Computed values

With r²SCAN+D3(BJ), we obtain for a 2D form of CNH₆F (space group R3m, rhombohedral) (number of layers: 1) (remark: doubtful) an ionization potential of 8.21 eV. Calculations on a neutral Zn vacancy (VZn) in ordered Mg₀.₅Zn₀.₅O (space group R3̄m, rhombohedral) (biaxially strained by -1.6% in the (0001) plane ({111} in cubic notation), cell of 28 atoms) with DFT (PBE) (remark: doubtful: the moment doesn't fit the electron count, so bands are partly filled on this k-mesh) yield a net spin moment of the cell of 1.286 μB and a largest spin moment on one atom of 0.089 μB. Calculations on Hf2SnS2Se4 (space group Cm) with PBE+D3(BJ) yield an energy of formation of -1.07 eV per atom. With DFT (PBE), we obtain for a (001) slab of TiMo₂Si₆ (space group C222, orthorhombic) (t_film = 6.5 Å) a mean distance to the nearest neighbour of 2.521 Å, a distance between the film's outermost nuclei of 4.439 Å and a shortest distance between two atoms of 2.461 Å. With DFT (PBEsol), we obtain for ordered Si₀.₂₅Ge₀.₇₅O₂ (space group P1, triclinic) a highest zone-centre vibration of the computed cell of 1031 cm⁻¹ and an energy of mixing from SiO2 and GeO2 in the P1 structure of 12.94 meV/atom. Calculations on a (010) slab of CsRbCu₂O₄ (space group Amm2, orthorhombic) (t_film = 5.1 Å) with rSCAN yield a calculated band gap of 1.25 eV. Calculations on InGa₂Al₃P₆ (space group Cm, monoclinic) with DFT (PBEsol) yield a calculated band gap of 1.37 eV. Calculations on PtCuAl4 (space group R-3m) with optB88-vdW yield a density of states within about 0.4 eV of the Fermi level of 0.347 states/eV per atom. Calculations on Si replacing P (SiP) in InAlPSb (space group R3m, rhombohedral) (1/7 substitution) with TPSS (remark: doubtful: it includes the strain energy of another functional's geometry) yield a substitution energy of 1.62 eV. Calculations on a 2D form of WMoS₂Te₂ (space group Cm, monoclinic) (2-layer slab) with PBE+D3(BJ) (remark: doubtful) yield an electron affinity of 3.20 eV. Calculations on a neutral Si vacancy (site 3 of 5) in Si5C3 (space group Pm) (32-atom cell) with GFN1-xTB (tight binding) yield a density of states within about 0.4 eV of the Fermi level of 0.120 states/eV per atom. With PBE+D4, we obtain for AgAsO₃ (space group C2/c, monoclinic) (remark: doubtful: it includes the strain energy of another functional's geometry) an energy of formation of -0.71 eV per atom. Calculations on Zn replacing Al (ZnAl) (site 2 of 3) in ordered Al₁.₅Ga₀.₅O₃ (space group R3, rhombohedral) (1/12 substitution) with DFT (PBE) yield a substitution energy of 6.02 eV. With DFT (PBE), we obtain for Ba₄SrAl₉ (space group R3m, rhombohedral) an energy of formation of -0.24 eV per atom. With PW91, we obtain for Cu substituting for Cd in CdSiN2 (space group R3m) (1 in 7) a net spin moment of the cell of 1.074 μB and a largest spin moment on one atom of 0.329 μB. With hybrid DFT (HSE06), we obtain for a 2D form of bismuth telluride (Bi₂Te₃) (space group R3̄m, rhombohedral) (3-layer slab) a calculated band gap of 0.77 eV. In the lab, Bi2Te3 (rhombohedral tetradymite, R-3m) shows a band gap of 0.14 eV (film, 10 layers, 300 K, ARPES). Calculations on a sheet of LiBiCl2Br2 (space group Cmmm) (2 layers) with PBE0@PBE yield an ionization potential of 7.76 eV. Calculations on a (100) slab of LiBiSeTe (space group Pmn2₁, orthorhombic) (t_film = 4.4 Å) with rev-vdW-DF2 (remark: doubtful: it includes the strain energy of another functional's geometry) yield a surface energy of 0.26 J/m². Calculations on Sr substituting for Th in ThPt2 (space group Fd-3m) (1 in 8) with r²SCAN+SOC (remark: doubtful: it includes the strain energy of another functional's geometry) yield a substitution energy of 0.22 eV. Calculations on P replacing O (PO) in Zr₃O (space group R3̄c, rhombohedral) (1/8 substitution) with DFT (PBE) yield a density of states within about 0.4 eV of the Fermi level of 0.674 states/eV per atom. Calculations on a (112̄0) slab of PbSn (space group R3̄m, rhombohedral) (t_film = 5.1 Å) with DFT (PBE) (remark: doubtful: it includes the strain energy of another functional's geometry) yield a surface energy of 0.33 J/m². Calculations on the (010) surface of Al4PAsSb2 (space group Cm) (10.4 Å film) with hybrid DFT (HSE06) yield a calculated smallest direct gap of 1.472 eV. Calculations on a (100) slab of lithium orthoantimonate (Li₃SbO₄) (space group I4/mmm, tetragonal) (t_film = 6.2 Å) with DFT (r2SCAN) yield an electron affinity of 3.76 eV. With PET-OMat-S (machine-learned potential), we obtain for ordered SnTe₀.₅S₀.₅ (space group P4/mmm, tetragonal) a volume of 29.3 Å³ per atom.